Computed values

Formula, Space group, Case, measured, Theory, Remark, Result
Ga2Ag3Sr, C2/m, "(110) surface plane, film thickness 12.4 Å", -, r2SCAN+D4, -, N(E) within ~0.2 eV of E_F 0.476 states/eV per atom
W2Mo2S3Te5, P3m1, -, -, HSE, -, calculated HOMO-LUMO energy gap ΔE_HL 0.022 eV
Y4AsPSe2, P2/m, "S substituting for P, 1 in 4", -, r²SCAN, -, "unit-cell parameter a 7.018 Å; lattice parameter b 4.052 Å; unit-cell parameter c 7.096 Å; ⟨d_NN⟩ (dopant site, 6-fold coordination) 2.817 Å; change in average atomic volume -0.427 %"
FeF2 (iron difluoride), Pa-3, -, "FeF2 (rutile, P42/mnm): ordered moment 3.93 μB (single crystal, for Fe, high-energy nonresonant magnetic x-ray diffraction)", r²SCAN, -, maximum local spin moment 3.621 Bohr magnetons
W2S3Se, Imm2, "neutral interstitial hydrogen atom, 24 atoms per supercell", -, HSE06+D3(BJ), -, calculated width of the largest electronic gap close to E_F 0.962 eV; calculated HOMO-LUMO energy gap ΔE_HL 0.000 eV
Al2NiRu2Ti, P4mm, "aluminum-site cadmium (next to 5 Al, 4 Ni, 4 Ru and 1 Ti), on 1 of 8 sublattice sites", -, r2SCAN+SOC, -, N(E) within ~0.4 eV of E_F 0.420 states/eV per atom
BeHg3Te4, Amm2, "Au substituting for Hg (site 2 of 2), 1 in 12", -, HSE, -, calculated width of the largest electronic gap close to E_F 0.456 eV; calculated HOMO-LUMO energy gap ΔE_HL 0.000 eV
B20 chromium monogermanide, -, "(001) surface plane, film thickness 4.7 Å", -, GGA-PBEsol, -, N(E) within ~0.2 eV of E_F 0.757 states/eV per atom; maximum local spin moment 0.000 Bohr magnetons
TlNiO3 (thallium nickelate), Pnma, "(001) surface plane, film thickness 5.2 Å", -, HSE, doubtful: it includes the strain energy of another functional's geometry, specific surface energy 0.78 J m⁻²
Sn5Mg3O8, Cmm2, "sheet, layer count 2", -, HLE17, -, calculated energy gap 2.34 eV
Co6Ga5Ge, Cmmm, -, -, GGA-PBEsol, without LO-TO splitting, maximum zone-center phonon frequency (no LO-TO splitting) 272 cm-1
half-Heusler GaLiSi, -, "(110) surface plane, film thickness 4.1 Å", -, HISS, -, calculated energy gap 0.42 eV
PdPtCa2, Fm-3m, "palladium-site lithium, on 1 of 8 sublattice sites", -, vdW-DF3-opt2, -, N(E) within ~0.4 eV of E_F 0.291 states/eV per atom
Ga4PAs2Sb, Amm2, -, -, PBEsol0, -, calculated width of the largest electronic gap close to E_F 1.071 eV; calculated HOMO-LUMO energy gap ΔE_HL 1.071 eV
Nb5Si4, P63/mcm, "silicon-site germanium (8-fold site), on 1 of 16 sublattice sites", -, r²SCAN, -, "unit-cell parameter a 7.832 Å; unit-cell parameter c 5.334 Å; ⟨d_NN⟩ (dopant site, 8-fold coordination) 2.578 Å; change in average atomic volume 0.445 %"
CuRh3Y2, R-3m, -, -, r²SCAN, -, ΔE_f -0.67 eV/atom
Sn4RhLa2, Amm2, "(010) surface plane, film thickness 9.2 Å", -, r²SCAN, -, work function 3.53 eV
Al2CeGe2, P-3m1, "(11-20) surface plane, film thickness 8.5 Å", -, GGA-PBEsol, -, work function 3.81 eV
La2Sc2BiSb, I4mm, -, -, AM05, without LO-TO splitting, maximum zone-center phonon frequency (no LO-TO splitting) 224 cm-1
BaPtGe3, I4mm, "(100) surface, 6.8 Å film", -, r²SCAN, -, work function 3.65 eV
VRuNiGa, I-4m2, "Mn substituting for Ni, 1 in 8", -, PET-OMat-S (machine-learned potential), -, substitution energy 0.14 eV
AuNi3Zr8, C222, "nickel-site copper (site 1 of 3), on 1 of 9 sublattice sites", -, GGA-PBEsol, -, substitution energy 0.65 eV
Zn3HgSSe3, Cm, -, -, GGA-PBEsol, -, polycrystalline transverse sound velocity 2.039 km s⁻¹; θ_D from elastic constants 239.4 K
RuMo, C2, "(100) surface plane, film thickness 3.5 Å", -, r²SCAN, -, N(E) within ~0.2 eV of E_F 1.091 states/eV per atom
Cu4UScSi4, Imma, -, -, GGA-PBEsol, -, "N(E) within ~0.4 eV of E_F 0.896 states/eV per atom; spin polarization around the Fermi energy 57.90 %; maximum local spin moment 1.693 Bohr magnetons; E_mix (ref. UCu2Si2 and ScCu2Si2, both P4/nmm) 13.21 meV atom⁻¹"
HgCd3S2Te2, Amm2, "cadmium-site silver (site 1 of 2), on 1 of 12 sublattice sites", -, HSE, "doubtful: the k-mesh, or the interpolation on it, may be too coarse", calculated width of the largest electronic gap close to E_F 0.742 eV
MoP2 (molybdenum diphosphide), Cmc21, "molybdenum-site zirconium, on 1 of 12 sublattice sites", -, r2SCAN+D3(BJ)-ATM, -, N(E) within ~0.4 eV of E_F 0.200 states/eV per atom
InPdPtCa, F-43m, "calcium-site hafnium, on 1 of 8 sublattice sites", -, r2SCAN+SOC, -, N(E) within ~0.4 eV of E_F 0.444 states/eV per atom
Ca4Ga2N, I41/amd, -, -, HISS, -, calculated energy gap 0.00 eV
AuMgCa4, F-43m, "magnesium-site silver, on 1 of 4 sublattice sites", -, r²SCAN, -, "unit-cell parameter a 14.54 Å; ⟨d_NN⟩ (dopant site, 12-fold coordination) 3.481 Å; change in average atomic volume -1.949 %"
AgSn4, P4/nbm, "(101) surface, 4.4 Å film", -, PET-MAD-S 1.6 (machine-learned potential), -, specific surface energy 0.36 J m⁻²
Ga7P6As, R3, "gallium-site tin (site 3 of 3), on 1 of 14 sublattice sites", -, HSE, -, calculated width of the largest electronic gap close to E_F 2.140 eV; calculated HOMO-LUMO energy gap ΔE_HL 0.000 eV